Calculated properties

| Crystal | Space group | Case | Theory | Remark | Largest single-site spin moment (m_max) [Bohr magnetons] | measured |
|---|---|---|---|---|---|---|
| MnHfO2Br2 | Pmm2 | +3.6% uniaxial strain along [010] | vdW-DF-C09 | - | 4.484 | - |
| tetragonal V3La2Li2O10 | No. 139 | - | DFT (r2SCAN) | - | 1.000 | - |
| monoclinic Cu2Cs2Cl3Br3 | No. 8 | - | DFT (PBEsol) | - | 0.421 | - |
| monoclinic CuVI2F | No. 10 | on the lattice of VCuBr2F | HSE03 | - | 2.037 | - |
| orthorhombic MoCoBa4O8 | No. 65 | - | DFT (r2SCAN) | - | 2.690 | - |
| monoclinic FeMnRb2F8 | No. 14 | - | DFT (r2SCAN) | - | 4.260 | - |
| orthorhombic MnNaAsO4 | No. 62 | - | DFT-LDA | not the ground state | 4.452 | - |
| trigonal MnI2 | No. 164 | at 6 GPa | DFT-LDA | not the ground state | 4.309 | MnI2 (CdI2 type, P-3m1) at ambient pressure: ordered moment = 4.6 μB (for Mn, helimagnetic phase) |
| tetragonal V3Ca2KO10 | No. 123 | - | DFT (r2SCAN) | - | 0.000 | - |
| ilmenite FeTiO3 | - | - | HSEsol | - | 3.669 | ordered moment = 4 μB (for Fe, approximate, neutron diffraction) |
| rhombohedral Fe3GaO6 | No. 146 | - | DFT (PBE) | - | 3.659 | - |
| orthorhombic Ti2NbHfO8 | No. 35 | - | hybrid DFT (HSE06) | - | 0.552 | - |
| monoclinic MoW3Ni4O16 | No. 5 | - | DFT (r2SCAN) | - | 1.680 | - |
| trigonal NiSb2O6 | No. 162 | on the lattice of NiAs2O6 | DFT-LDA | - | 1.514 | unstrained NiSb2O6 (P42/mnm): ordered moment = 1.6 μB (for Ni, 1.5 K, neutron powder diffraction) |
| hexagonal Fe2LuC | No. 180 | - | DFT (PBE) | - | 1.420 | - |
| trigonal MnCl2 | No. 164 | - | DFT (PBEsol) | not the ground state | 4.471 | - |